Al2Cu in C2/m, (100) surface, 11.9 Å thick film by DFT-LDA → work function 4.30 eV
tantalum carbide, (001) slab, approximately 11 Å thick, with Nb on the outermost Ta sites by r²SCAN → work function 3.54 eV
AuCu2Sn in Ama2, (100) surface, 8.7 Å thick film by GGA-PBE → work function 4.52 eV
B1 scandium monosulfide, (110) surface, 14.6 Å thick film by r²SCAN → work function 2.96 eV
Fe3Ni2 in C2/m, (100) surface, 17.0 Å thick film by GGA-PBEsol → work function 4.72 eV
Ti2AuCu in P4mm, (110) surface, 6.8 Å film by r²SCAN → work function 4.47 eV
hexagonal close-packed zinc, (0001) surface, 21.6 Å thick film by GGA-PBE → work function 4.13 eV; vs measured: work function 4.4 eV (single crystal, (0001) face, photoemission)
RuNiSi2 in P2_1, (100) surface, 9.1 Å thick film by GGA-PBEsol → work function 4.56 eV
fcc gold, (111) surface, 7.1 Å thick film by PBEsol+D3(BJ) → work function 5.34 eV; vs measured: work function 5.31 eV ((111) face)
fcc copper, (110) surface, 5.0 Å thick film by GGA-PBE → work function 4.47 eV; vs measured: work function 4.48 eV (fcc, single crystal, (110) face, photoemission)
TiNbSi4 in F222, (110) surface, 6.2 Å film by GGA-PBEsol → work function 4.23 eV
CoNiCu in I4mm, (100) surface, 4.9 Å thick film by GGA-PBE → work function 4.12 eV
bismuth antimonide in P2/m, (001) surface, 12.8 Å thick film by GGA-PBEsol → work function 4.22 eV
SnGe4C in P3m1, (11-20) surface, 3.9 Å thick film by r²SCAN → work function 4.60 eV
trigonal Te in P3121, (0001) surface, 4.0 Å film by GGA-PBEsol → work function 4.13 eV; vs measured: Te (P3121): work function 4.72 eV
Au3Cd in Pm-3m, (111) surface, 9.7 Å thick film by PW91 → work function 4.89 eV
CoNiGeSi in Pmn2_1, (010) surface, 16.0 Å thick film by GGA-PBEsol → work function 4.76 eV
ordered In0.5Ga0.5Te, neutral In-on-Te antisite defect (InTe) (next to 3 Ga) in a sheet, supercell size: 36 atoms by GGA-PBEsol (remark: doubtful) → work function 4.68 eV
FeB-type MnB in Pnma, (001) surface, 4.1 Å film by r²SCAN (remark: doubtful) → work function 4.64 eV
NiCu in P-6m2, (11-20) surface, 7.4 Å thick film by GGA-PBEsol → work function 4.59 eV
PdNiGe2 in Pmm2, (110) surface, 7.3 Å film by r²SCAN → work function 4.74 eV
ordered Hf0.5Zr0.5, (11-20) slab, approximately 8 Å thick, with Mg on the outermost Hf sites by DFT-LDA → work function 3.46 eV
FePtGa2 in P4/mmm, (110) surface, 4.2 Å thick film by GGA-PBEsol (remark: doubtful) → work function 4.74 eV
V2AlC MAX phase in P63/mmc, (10-10) surface, 7.5 Å film by r²SCAN → work function 4.08 eV
tungsten digermanide in I4/mmm, (001) surface, 8.2 Å thick film by GGA-PBE → work function 4.54 eV
TiCoSi in P-62m, (10-10) surface, 10.4 Å thick film by r²SCAN → work function 3.98 eV
TiPtSi2 in Pmn2_1, (100) surface, 5.3 Å thick film by GGA-PBE → work function 4.27 eV
PdAu2 in Cmcm, (001) surface, 4.1 Å thick film by GGA-PBE → work function 5.33 eV
rock salt lutetium monosulfide, (110) surface, 9.4 Å thick film by WC → work function 2.73 eV
BeTiCTe in R3m, (11-20) surface, 8.4 Å thick film by GGA-PBE (remark: doubtful: the cells may differ in a second way, such as a distortion that only some of them made, so their differences needn't come from the stated change) → work function 4.06 eV
LiMnAs in P4/nmm, (100) surface, 7.6 Å thick film by GGA-PBE (remark: not the ground state) → work function 3.27 eV
RuCuAl4 in I422, (100) surface, 11.9 Å thick film by GGA-PBEsol → work function 4.18 eV